{"formula": "trigonal Al₂Cr₃MoC₂", "sg": "P3m1, no. 156", "xc": "SevenNet-l3i5 (machine-learned potential)", "volume [A^3/atom]": 11.8}
{"formula": "tetragonal Au₂PBi", "sg": "I4̄2d, no. 122", "xc": "GGA-PBEsol", "mean density of states in a window of roughly ±0.2 eV centred on E_F [states/eV per atom]": 0.480}
{"formula": "anhydrous magnesium chloride (MgCl₂)", "case": "2D sheet, +0.5% biaxial strain in its plane", "xc": "DFT-LDA", "harmonic mean of the directional hole effective masses [m_e]": 0.868, "strain-induced change in total energy [meV atom⁻¹]": 0.111, "average in-plane stress σ_2D (+ tensile, − compressive) [N/m]": 0.262}
{"formula": "hexagonal dipalladium silicide (Pd₂Si)", "sg": "P6̄2m, no. 189", "case": "-3% biaxial strain in the (11-20) plane", "xc": "HISS", "mean density of states in a window of roughly ±0.2 eV centred on E_F [states/eV per atom]": 0.149, "strain-induced change in total energy [meV atom⁻¹]": 14.20, "average in-plane stress (tensile positive) [GPa]": -5.654}
{"formula": "orthorhombic Ta₂Zr₃Hf₃N₂", "sg": "Fmmm, no. 69", "xc": "rev-vdW-DF2", "mean density of states in a window of roughly ±0.2 eV centred on E_F [states/eV per atom]": 0.593}
{"formula": "rhombohedral In₄Ni₂Pt", "sg": "R3̄m, no. 166", "case": "+1.5% uniaxial strain along [0001]", "xc": "MACE-MPA-0 (machine-learned potential)", "volume [A^3/atom]": 20.1}
{"formula": "güggenite (Cu₂MgO₃)", "case": "-1% uniaxial strain along [100]", "xc": "r²SCAN", "volume [A^3/atom]": 9.9, "lab value": "unstrained Cu2MgO3 (Pmmn): volume = 9.94 Å³/atom (diffraction)"}
{"formula": "CuTa2W5", "sg": "Pm", "xc": "HSE03", "volume [A^3/atom]": 15.9}
{"formula": "orthorhombic AgCu₃", "sg": "Pmmn, no. 59", "xc": "MACE-MPA-0 (machine-learned potential)", "compression modulus [GPa]": 114}
{"formula": "K4LiCuAsP", "sg": "Cm", "xc": "AK13", "remark": "doubtful", "harmonic mean of the directional hole effective masses [m_e]": 6.655}
{"formula": "Pd3TaTeSe7", "sg": "Pm", "case": "+1.2% uniaxial strain along [001]", "xc": "HSE06+D3(BJ)", "mean density of states in a window of roughly ±0.4 eV centred on E_F [states/eV per atom]": 0.297, "strain-induced change in total energy [meV atom⁻¹]": 0.716, "uniaxial stress (+ tensile, − compressive) [GPa]": 0.974}
{"formula": "trigonal Bi₃CuAuCo", "sg": "P3̄m1, no. 164", "case": "at 3 GPa", "xc": "r²SCAN", "volume [A^3/atom]": 21.1}
{"formula": "CaLaSeS", "sg": "P4mm", "xc": "r²SCAN", "enthalpy of formation [eV atom⁻¹]": -2.32}
{"formula": "Heusler AlCu₂Ti", "case": "-1.2% biaxial strain in the (111) plane", "xc": "EAM (force field)", "volume [A^3/atom]": 14.2, "lab value": "unstrained AlCu2Ti (Fm-3m): volume = 13.66 Å³/atom (diffraction)"}
{"formula": "tetragonal InRh₂Mn", "sg": "P4/mmm, no. 123", "case": "-2% biaxial strain in the (001) plane", "xc": "rMS-RPBEl", "net magnetization [Bohr magnetons per atom]": 1.13}
{"formula": "NiAs-type niobium(II) sulfide", "sg": "P6₃/mmc, no. 194", "case": "+1.5% uniaxial strain along [1-100]", "xc": "HSE", "volume [A^3/atom]": 15.3, "lab value": "unstrained NbS (P63/mmc): volume = 15.42 Å³/atom (diffraction)"}
{"formula": "orthorhombic AlRh₂Pt₃", "sg": "Cmmm, no. 65", "xc": "GGA-PBEsol", "enthalpy of formation [eV atom⁻¹]": -0.38}
{"formula": "FeMnSe3", "sg": "P21/m", "xc": "r²SCAN", "net magnetization [Bohr magnetons per atom]": 1.01}
{"formula": "orthorhombic Mg₆S₅Se", "sg": "C222, no. 21", "xc": "PET-OMat-S (machine-learned potential)", "remark": "without LO-TO splitting", "ω_max(Γ) [cm^-1]": 367}
{"formula": "monoclinic C₃₂H₁₆O₆", "sg": "P2₁/c, no. 14", "xc": "rVV10", "minimum optical phonon frequency ω_min at the Γ point (imaginary modes negative) [cm^-1]": 11.14}
{"formula": "CsLiInBi", "sg": "R3m", "xc": "r²SCAN", "compression modulus [GPa]": 17}
{"formula": "tetragonal Al₂Cu₂PtIrHf₂", "sg": "P4̄m2, no. 115", "xc": "r²SCAN", "mean density of states in a window of roughly ±0.4 eV centred on E_F [states/eV per atom]": 0.421}
{"formula": "Zr6IrSb2", "sg": "P-62m", "xc": "r²SCAN", "volume [A^3/atom]": 21.9}
{"formula": "monoclinic Ni₂Ir₄W₅Mo", "sg": "Cm, no. 8", "case": "-1.2% biaxial strain in the (001) plane", "xc": "SOGGA", "mean density of states in a window of roughly ±0.4 eV centred on E_F [states/eV per atom]": 0.734}
{"formula": "tetragonal Sn₃MgO₄", "sg": "P4mm, no. 99", "xc": "r²SCAN+rVV10", "remark": "doubtful: it includes the strain energy of another functional's geometry", "enthalpy of formation [eV atom⁻¹]": -1.70}
{"formula": "Cs2HfBr5I", "sg": "I4mm", "case": "+1% biaxial strain in the (110) plane", "xc": "MACE-MPA-0+D3(BJ) (machine-learned potential)", "volume [A^3/atom]": 37.8}
{"formula": "trigonal ZnCdSe₂", "sg": "P3m1, no. 156", "xc": "SevenNet-0 (machine-learned potential)", "volume [A^3/atom]": 26.7}
{"formula": "K2Pd", "sg": "P6/mmm", "xc": "rMS-RPBEl", "mean density of states in a window of roughly ±0.2 eV centred on E_F [states/eV per atom]": 0.360, "avg. Fermi velocity v_F [10⁵ m/s]": 6.531}
{"formula": "orthorhombic Au₃CuMn₂", "sg": "Cmmm, no. 65", "case": "+1.2% shear strain between [001] and [100]", "xc": "GGA-PBEsol", "net magnetization [Bohr magnetons per atom]": 0.00}
{"formula": "Mg4ZrAg5", "sg": "P4/mmm", "xc": "N12-SX", "mean density of states in a window of roughly ±0.2 eV centred on E_F [states/eV per atom]": 0.359}
{"formula": "MgIrLi2", "sg": "I4/mmm", "xc": "RPA@r²SCAN", "remark": "doubtful: it includes the strain energy of another functional's geometry", "enthalpy of formation [eV atom⁻¹]": -0.08}
{"formula": "CaSn2Zn3O6", "sg": "P4mm", "xc": "SG4", "R at 589 nm [%]": 20.86, "refractive index at 589 nm": 2.609, "extinction coefficient at 589 nm": 0.400, "refractive index at 193 nm": 1.683, "extinction coefficient at 193 nm": 0.882}